Calculated properties

compound & symmetry & method & result & measured \\
\hline
NbV2Co3Sb3 & Imm2 & PBE & density 7.99 g/cm³; energy above competing phases 8 meV/atom; cohesive energy 4.75 eV/atom; states at Fermi level 1.15 per eV per atom & - \\
CuMnO2 & C2/m & r2SCAN & largest atomic moment 3.26 μB; magnetisation 0.00 T; lead of parallel spins over the best other order -49.3 meV per magnetic atom & ordered moment = 3.03 μB (for Mn, 4 K, neutron powder diffraction) \\